DFT results

formula & space group & case & theory & remark & result & lab value \\
\hline
cubic CeSn$_{3}$S$_{8}$ & No. 221 & - & r2SCAN meta-GGA & - & DOS within ~0.4 eV of E$_{F}$ 0.784 states/eV per atom & - \\
TaRh2 & Cmcm & - & HSE06 hybrid DFT & - & DOS within ~0.2 eV of E$_{F}$ 0.487 states/eV per atom & - \\
CsNaZnS2 & C2/c & (100) surface, 10.0 Å film & r2SCAN meta-GGA & - & E$_{surf}$ 0.54 J/m^2 & - \\
tetragonal Mg$_{2}$ZrRh & No. 139 & (100) surface plane, 6.4 Å thick film & DFT (PBEsol) & - & DOS within ~0.2 eV of E$_{F}$ 0.923 states/eV per atom & - \\
monoclinic NaAlSe$_{2}$ & No. 12 & - & optB88-vdW & doubtful: it includes the strain energy of another functional's geometry & formation energy from the elements -1.08 eV per atom & - \\
SrCa5Te6 & C2/m & Bi substituting for Te (site 1 of 2), 1 in 18 & HSE06 hybrid DFT & doubtful: a missing or small moment may come from starting with too little spin, or none & calculated maximum bandgap in the neighbourhood of the Fermi energy 1.835 eV; calculated gap between the highest occupied and lowest unoccupied levels 0.000 eV & - \\
cubic Fe & No. 225 & (001) surface plane, 6.8 Å thick film & vdW-DF-C09 & doubtful: it includes the strain energy of another functional's geometry & E$_{surf}$ 3.57 J/m^2 & Fe (δ, Im-3m): mean surface energy = 1.91 J/m² (at melting point, in argon, zero creep) \\
orthorhombic Zr$_{4}$SiC$_{2}$ & No. 63 & - & r²SCAN+SOC & - & DOS within ~0.4 eV of E$_{F}$ 0.453 states/eV per atom & - \\
chalcopyrite AgInSe2 & I-42d & - & HSE06 hybrid DFT & - & calculated maximum bandgap in the neighbourhood of the Fermi energy 0.921 eV; calculated gap between the highest occupied and lowest unoccupied levels 0.921 eV & band gap = 1.24 eV (chalcopyrite, direct) \\
monoclinic In$_{6}$Ga$_{2}$Bi & No. 12 & (010) surface plane, 9.4 Å thick film & DFT (PBEsol) & - & work function 4.01 eV & - \\
monoclinic Sn$_{3}$Ge$_{2}$Si$_{7}$ & No. 8 & - & PET-OMat-S (machine-learned potential) & - & mean atomic volume 24.3 Å^3/atom & - \\
monoclinic Cu$_{2}$GeO$_{3}$ & No. 9 & - & vdW-DF2 & - & calculated band gap 0.21 eV & - \\
rhombohedral In$_{5}$P$_{3}$As$_{2}$ & No. 166 & (11$\bar{2}$0) surface plane, 5.8 Å thick film & DFT (PBEsol) & - & calculated band gap 0.00 eV & In5P3As2 (alloy, F-43m): band gap = 0.93 eV (film, 4 K, photoluminescence) \\
V7Co & I4/mmm & (100) surface, 6.2 Å film & HSE12s & doubtful: it includes the strain energy of another functional's geometry & E$_{surf}$ 3.06 J/m^2 & - \\
orthorhombic Ti$_{5}$Ge$_{2}$Si & No. 69 & As-for-Si substitution, sublattice concentration 1/4 & r²SCAN+SOC & - & DOS within ~0.4 eV of E$_{F}$ 0.993 states/eV per atom & - \\
rhombohedral LaIrAs$_{2}$ & No. 166 & (11$\bar{2}$0) surface plane, 8.1 Å thick film & DFT (PBEsol) & doubtful & DOS within ~0.2 eV of E$_{F}$ 0.504 states/eV per atom & - \\
Zn4S2SeTe & P-4m2 & P substituting for S, 1 in 8 & r2SCAN meta-GGA & - & a-axis length 3.958 Å; c 11.46 Å; mean distance between the dopant and its 4 nearest neighbours 2.295 Å; relative change in mean atomic volume -0.069 % & - \\
KHgSe & C2/m & (001) surface, 14.5 Å film & rSCAN & - & calculated band gap 1.05 eV & - \\
hexagonal UHg$_{2}$ & No. 191 & (10$\bar{1}$1) surface plane, 9.8 Å thick film & PBEsol+SOC & - & DOS within ~0.2 eV of E$_{F}$ 2.153 states/eV per atom; largest atomic spin magnetic moment 1.190 μ_B; maximum on-site orbital magnetic moment (absolute value) 1.061 μ_B & - \\
CsAuZnSe2 & Cmme & - & SevenNet-0 (machine-learned potential) & - & bulk elastic modulus 16 GPa & - \\
tetragonal Ni$_{6}$SnSe$_{2}$ & No. 107 & (100) surface plane, 5.5 Å thick film & DFT (PBEsol) & - & calculated band gap 0.00 eV & - \\
Sr2Pt3Sn & R-3m & neutral Sr vacancy, 24-atom cell & HSE06 hybrid DFT & - & DOS within ~0.4 eV of E$_{F}$ 0.341 states/eV per atom & - \\
hcp Ni & - & Au substitutional, sublattice concentration 1/36 & r²SCAN-L & doubtful & net μ$_{spin}$ per cell 22.59 μ_B & - \\
rhombohedral Ba$_{2}$CaAu & No. 160 & - & DFT (PBEsol) & - & formation energy from the elements -0.32 eV per atom & - \\
tetragonal Ba$_{2}$Ag$_{6}$As$_{5}$ & No. 139 & (101) surface plane, 4.5 Å thick film & r2SCAN meta-GGA & - & calculated band gap 0.00 eV & - \\
tetragonal Y$_{4}$SiAs$_{2}$Se & No. 119 & - & DFT (PBEsol) & - & DOS within ~0.2 eV of E$_{F}$ 0.169 states/eV per atom; polycrystalline shear modulus in the Voigt-Reuss-Hill approximation 51.20 GPa; E$_{VRH}$ 126.8 GPa; second-order elastic constant C$_{11}$ 197.6 GPa; second-order elastic constant C$_{12}$ 22.39 GPa; second-order elastic constant C$_{13}$ 22.23 GPa & - \\
hexagonal Au$_{3}$Ag & No. 194 & neutral Au vacancy defect, 24-site supercell & r2SCAN meta-GGA & - & average nearest-neighbor outward relaxation at the defect site -0.043 Å; largest atomic shift in the host crystal 0.093 Å & - \\
Ag2SnAsSe4 & P1 & neutral Se vacancy (next to 3 Ag, 2 As and 1 Sn), 32-atom cell & HSE06 hybrid DFT & - & DOS within ~0.4 eV of E$_{F}$ 0.228 states/eV per atom & - \\
trigonal ScMn$_{3}$Ni$_{8}$ & No. 156 & Fe-for-Mn substitution (next to 3 Mn, 12 Ni and 1 Sc), sublattice concentration 1/9 & r2SCAN meta-GGA & - & DOS within ~0.4 eV of E$_{F}$ 0.799 states/eV per atom; spin polarisation in the vicinity of the Fermi level -51.45 %; net μ$_{spin}$ per cell 47 μ_B; largest atomic spin magnetic moment 4.012 μ_B & - \\
tetragonal Mg$_{3}$Y$_{4}$Ga & No. 123 & In-for-Mg substitution (next to 6 Mg and 8 Y), sublattice concentration 1/12 & r2SCAN meta-GGA & - & a-axis length 3.735 Å; c 15.00 Å; mean distance between the dopant and its 14 nearest neighbours 3.497 Å; relative change in mean atomic volume -0.560 % & - \\
SrWO4 & C2/c & Cd substituting for W, 1 in 4 & r²SCAN+rVV10 & - & net μ$_{spin}$ per cell 4 μ_B; largest atomic spin magnetic moment 0.839 μ_B & - \\
CsTcCl6 & R-3m & - & r2SCAN meta-GGA & - & a-axis length 6.710 Å; c 18.41 Å & - \\